Computed values

compound  symmetry  case  functional  remark  result  experiment
MnCr$_3$Se$_8$  No. 166  -  rev-vdW-DF2  -  magnetic moment per atom 0.80 μB/atom  -
AgZrSi  No. 139  -  MACE-MPA-0 (machine-learned potential)  -  elastic modulus C$_{44}$ 55.99 GPa; Poisson's ratio (Hill) 0.270; longitudinal wave speed c$_L$ in a polycrystal 5.392 km s⁻¹; aggregate shear-wave velocity V$_S$ 3.026 km s⁻¹; elastic Debye temperature θ$_D$ 383.3 K  -
Fe2Pt5Ni2Si  P4/mmm  -  PBEsol+DMFT  -  calculated bandgap 0.00 eV  -
In$_3$CuPt$_2$La$_3$  No. 189  +1.5% shear deformation between [0001] and [1$\bar{1}$00]  GAM  -  density of states within about 0.2 eV of the Fermi energy 0.635 states/eV per atom; ΔE vs. the undeformed cell -16.96 meV per atom; shear stress 0.780 GPa  -
SnSr$_4$GeO$_8$  No. 65  -  rigid-ion Morse (force field)  -  compression modulus 121 GPa  -
Bi4As2Se3  P-3m1  -  TASK  -  calculated bandgap 1.05 eV  -
SnZnTe2  P3m1  -  B1WC  doubtful  calculated bandgap 0.58 eV  -
Hf$_8$SiC$_3$  No. 166  -  SevenNet-l3i5 (machine-learned potential)  without LO-TO splitting  highest phonon wavenumber at q = 0 (without LO–TO splitting) 616 cm⁻¹  -
Cu$_7$Pt$_5$  No. 65  constrained to the Ni$_5$Cu$_7$ lattice  HSE12s  -  density of states within about 0.4 eV of the Fermi energy 0.407 states/eV per atom  -
Mo$_2$W$_2$SeTe$_7$  No. 156  -  rev-vdW-DF2  -  lattice parameter a 3.506 Å; cell length c 27.92 Å; crystallographic density D$_x$ 8.557 g/cm3; mean nearest-neighbour (NN) spacing 2.705 Å  -
InCu$_2$BSe$_4$  No. 40  -  PET-OMat-S (machine-learned potential)  -  volume per atom 21.1 A^3/atom  -
TaRuCo2  I4/mmm  -  DFT-LDA  -  density of states within about 0.2 eV of the Fermi energy 0.856 states/eV per atom; ⟨v$_F$⟩ 2.930 10⁵ m/s  -
Co$_2$TiGe  No. 221  -  DFT (PBEsol)  -  density of states within about 0.4 eV of the Fermi energy 0.896 states/eV per atom; spin polarisation near the Fermi level -6.21 %; G$_{VRH}$ 44.34 GPa; isotropic Young's modulus in the Voigt–Reuss–Hill (VRH) scheme 123.4 GPa; Γ-point frequency of the computational cell's topmost phonon branch 326.1 cm⁻¹; maximum local spin moment 0.832 μB  -
CuAgCs$_2$Br$_6$  No. 139  -  DFT (PBEsol)  -  E$_{form}$ -1.08 eV per atom  -
HgYCsSe$_3$  No. 63  -0.75% [010] uniaxial strain  GW (G₀W₀@HSE06)  -  calculated bandgap 2.82 eV  unstrained HgYCsSe3 (Cmcm): band gap = 2.54 eV (single crystal, (001) face, single-crystal optical absorption)
Co$_7$K$_4$O$_{16}$  No. 4  -  DFT (PBEsol)  -  compression modulus 73 GPa  -
MnCoO$_2$F$_2$  No. 65  -  HSE06 hybrid DFT  not the ground state  maximum local spin moment 3.487 μB  -
AlLaS$_3$  No. 167  -  PBEsol+D3  -  volume per atom 20.0 A^3/atom  -
NiPtFe$_4$  No. 191  ε$_{biax}$ = +2% in the (0001) plane, all other strains zero  EAM (force field)  -  ΔE vs. the undeformed cell 11.80 meV per atom; average in-plane stress (σ$_{xx}$ + σ$_{yy}$)/2 (tensile > 0) 7.704 GPa  -
Pb$_3$SiSe  No. 74  -  WC  doubtful: it includes the strain energy of another functional's geometry  E$_{form}$ 0.16 eV per atom  -
ZrNb4Co  P4/mmm  -  HSE06 hybrid DFT  -  E$_{form}$ 0.24 eV per atom  -
Ga$_2$Y$_2$Sc$_3$N$_7$  No. 160  under biaxial strain of +1.2% in the (0001) plane  SevenNet-l3i5 (machine-learned potential)  -  ΔE vs. the undeformed cell 3.968 meV per atom; average in-plane stress (σ$_{xx}$ + σ$_{yy}$)/2 (tensile > 0) 4.353 GPa  -
Mo$_3$V$_3$Sb$_2$  No. 155  -  HSE06 hybrid DFT  -  density of states within about 0.2 eV of the Fermi energy 0.418 states/eV per atom  -
Ni$_4$Ta$_3$  No. 139  +2% [100] uniaxial strain  LDA (VWN)  -  density of states within about 0.2 eV of the Fermi energy 0.537 states/eV per atom  -
Al$_3$N$_2$As  No. 119  under biaxial strain of -1.5% in the (001) plane  DFT (PBEsol)  -  calculated bandgap 0.00 eV  -
Zn$_5$Zr$_4$Hf  No. 123  -1.6% [100] uniaxial strain  PET-OMat-S (machine-learned potential)  -  volume per atom 18.5 A^3/atom  -
Sr4Au2O  P21/m  -  r2SCAN meta-GGA  -  crystallographic density D$_x$ 5.654 g/cm3; mean nearest-neighbour (NN) spacing 2.592 Å; lattice parameter a 7.218 Å; unit-cell edge length b 7.514 Å; cell length c 8.614 Å; angle between the a and c axes of the conventional cell 107.1 deg  -
CrBaS$_2$  No. 129  up-down-up-down spin configuration  DFT (PBEsol)  -  maximum local spin moment 3.194 μB; E − E(FM start) -20.86 meV per Cr atom  -
stannite CZGeSe  No. 121  under biaxial strain of +1% in the (100) plane  HSE06 hybrid DFT  -  calculated smallest direct gap 0.828 eV; ΔE vs. the undeformed cell 1.073 meV per atom; average in-plane stress (σ$_{xx}$ + σ$_{yy}$)/2 (tensile > 0) 0.772 GPa  unstrained Cu2ZnGeSe4 (I-4): band gap = 1.38 eV (powder, diffuse reflectance)
C$_8$H$_{12}$N$_4$  No. 2  under 2 GPa  rVV10  -  volume per atom 8.2 A^3/atom  C8H12N4 (P-1) at ambient pressure: volume = 9.86 Å³/atom (183 K, diffraction)
KOsF6  R-3  -  r²SCAN+SOC  -  magnetic moment per atom 0.37 μB/atom  -
Ag$_3$K$_3$SbAs  No. 160  under 6 GPa  GW (G₀W₀@HSE06)  -  threshold energy for strong absorption (10 per micrometer) 2.153 eV; R(589 nm) 34.55 %; real part of the complex refractive index at 589 nm 3.806; extinction coefficient k at 589 nm 0.405; real part of the complex refractive index at 193 nm 1.349; extinction coefficient k at 193 nm 1.523  -